DFT results

crystal & symmetry & system & theory & remark & work function [eV] & expt. \\
\hline
fluorite-type CoSi$_{2}$ & - & (111) slab, 9.2 Å film & PBEsol & - & 5.22 & CoSi2 (Fm-3m): work function = 4.4 eV \\
Pd1 Pt1 Te4 & #12 & (010) slab, 4.0 Å film & PBEsol & - & 4.24 & - \\
Nb1 Si4 Ti1 & #38 & (010) slab, 7.0 Å film & PBE & - & 4.65 & - \\
Bi2 Ca1 & #63 & (001) slab, 11.3 Å film & r²SCAN & - & 3.92 & - \\
Ag1 Co1 V1 & #44 & (100) slab, 4.4 Å film & PW91 & doubtful & 4.06 & - \\
S4 Se2 Zr3 & - & neutral Se vacancy in a sheet, 27-atom cell & MS2 & - & 5.06 & - \\
CdCrTe2 & R3m & (010) surface, 6.7 Å film & PBEsol & - & 4.57 & - \\
Co1 P1 W1 & #62 & (001) slab, 10.0 Å film & PBEsol & - & 4.41 & - \\
delta-WN & P-6m2 & (11-20) surface, 5.7 Å film & r²SCAN & doubtful & 4.60 & WN (phase not stated): work function = 5 eV \\
α-AuTi$_{3}$ & - & (111) slab, 11.6 Å film & r²SCAN & - & 4.34 & - \\
NiAs-type MoN & - & (10-10) slab, 5.0 Å film & PBEsol & - & 5.08 & MoN (phase not stated): work function = 5.33 eV (capacitor top electrode material) \\
Ge2 Si2 Ti1 V1 & #22 & (110) slab, 4.1 Å film & r²SCAN & - & 4.37 & - \\
delafossite CuRhO2 & R-3m & (10-10) surface, 3.6 Å film & PBE & - & 5.42 & - \\
Al4 Cu1 Zn1 & #97 & (100) slab, 9.1 Å film & PBE+D3(BJ) & - & 4.19 & - \\
Nb & - & (110) film, about 12 Å thick, with V for the outermost Nb & PBE & - & 3.81 & - \\
LaAu & Cmcm & (010) surface, 5.7 Å film & vdW-DF & - & 1.99 & - \\
Li2VO2F & C2/m & (100) surface, 8.8 Å film & LDA & - & 3.47 & - \\
Ti1 V2 W1 & #225 & (110) slab, 6.5 Å film & PBE & - & 4.67 & - \\
Bi2 Sn1 Zn1 & #160 & (11-20) slab, 6.9 Å film & PBE+D3(BJ) & - & 4.30 & - \\
Nb1 Si4 W1 & - & (100) film, about 8 Å thick ({001} on the underlying tetragonal axes), with As for the outermost Si & r²SCAN & - & 4.81 & - \\
Ge1 Si5 W3 & #5 & (001) slab, 19.9 Å film & LDA & - & 4.61 & - \\
C1 N2 Ti2 Zr1 & #139 & (110) slab, 8.8 Å film & r²SCAN & - & 2.87 & - \\
B2 Co1 Ni1 & #11 & (001) slab, 5.3 Å film & PBEsol & - & 4.69 & - \\
As2 Co1 K1 Mn1 & #119 & (100) slab, 7.6 Å film & r²SCAN & doubtful & 3.75 & - \\
TiMoC & P3m1 & (11-20) surface, 6.0 Å film & PBE & - & 3.52 & - \\
Cd & - & (001) film, about 11 Å thick, with Mn for the outermost Cd & optB86b-vdW & - & 3.79 & - \\
Pd & - & (111) slab, 9.1 Å film & PBEsol & - & 5.43 & work function = 5.55 eV ((111) face) \\
AuAg3 & P63/mmc & (0001) surface, 9.6 Å film & PW91 & - & 4.60 & - \\
Bi1 Cl1 Te1 & #186 & sheet, 4 layers & PBE+D3 & doubtful & 4.12 & Bi1 Cl1 Te1 (P63mc): work function = 4.5 eV ((001) face, 300 K, secondary photoelectron cutoff) \\
C1 W1 & #194 & (10-10) slab, 12.6 Å film & LDA & - & 4.97 & C1 W1 (P-6m2): work function = 4.3 eV (approximate value) \\
Ga1 Ru3 & #194 & (0001) slab, 8.6 Å film & LDA & - & 5.03 & - \\
1T-TiSe$_{2}$ & - & sheet, 5 layers & optB88-vdW & doubtful & 5.59 & - \\